Simulation summary

Pd2Cu3Hg4In (P4/mmm); DFT-PBEsol; density ρ: 13.48 g/cm^3; density of states at the Fermi level: 0.31 per eV per atom
AuSiAs (No. 198); DFT-PBE; magnetic moment: 0.0 μB/atom
K2SbF5 (Cmcm); r²SCAN, of the electrons alone, at long wavelengths; birefringence δ: 0.065; index of refraction (n): 1.530
Sn₅Sb₄Te₃ (No. 156); rev-vdW-DF2; formation energy: -0.1 eV/atom
Rb₃GeS₃ (No. 12); DFT-r2SCAN; optical permittivity ε_opt: 3.60
LiGaO₂ (lithium metagallate) (No. 141); DFT-r2SCAN; calculated energy gap: 4.2 eV [expt.: LiGaO2 (Pna21): optical gap = 5.6 eV (at an unstated temperature, on a sample made by ion exchange)]
Li₂BaP₂ (No. 139); r²SCAN+rVV10; effective electron mass mn* in the direction of lowest mass: 0.29 m_0; heaviest principal electron mass: 19.82 m_0; electron density-of-states effective mass: 1.01 m_0; energy of the next band above the CBM at the same k-point, relative to the CBM: 2.30 eV; minimum interband spacing to the next-higher band over near-edge electron states: 0.61 eV; energy separation between the CBM and the opposite-spin conduction band edge: 0.00 eV
alpha-beryllium dihydride, (010)-oriented surface; DFT-r2SCAN; surface formation energy: 0.2 J/m²
ordered AgTe₁.₅Se₀.₅ (No. 164); r²SCAN+rVV10; formation energy: 0.0 eV/atom
SnS (P63/mmc); DFT-r2SCAN; density ρ: 5.01 g/cm^3; E_hull (compound itself excluded from the hull): 178 meV per atom; density of states at the Fermi level: 0.13 per eV per atom [expt.: SnS (Pnma): density = 5.08 g/cm³ (288 to 298 K)]
Ge₄Ir₆As₄S₉ (No. 36); DFT-r2SCAN; density ρ: 8.55 g/cm^3; E_hull (compound itself excluded from the hull): 25 meV per atom; cohesive energy of the solid: 4.79 eV/atom
CsIn₂Bi₂ (No. 139); r²SCAN+rVV10; spin polarization P of the electric current (P < 0 for minority spin): 0.0 %; √⟨v_F²⟩: 10.17 10⁵ m/s; minimum directional plasma frequency: 0.97 eV; ρλ: 43.1 10⁻¹⁶ Ω m²; (ρλ)_min (best transport axis): 29.6 10⁻¹⁶ Ω m²; ρλ along the worst axis: 465.3 10⁻¹⁶ Ω m²
Mg₆Al₆As₈S₁₅ (No. 10); r²SCAN+rVV10; mean atomic volume: 21 Å^3/atom
Lu₃Y₂Ge₃ (No. 63); DFT-r2SCAN; √⟨v_F²⟩: 2.66 10⁵ m/s
Ba₃Mn₂Cd₄Sb₆ (No. 164); r²SCAN+rVV10; formation energy: -0.7 eV/atom
NaN3 (P4/mbm); DFT-r2SCAN; magnetic moment: 0.0 μB/atom